Benchmark for BaYFe2O5 (P4/mmm)

Lattice constant c
- calculated, DFT-PBEsol: 7.265 Å
- experiment: 7.568 Å (diffraction)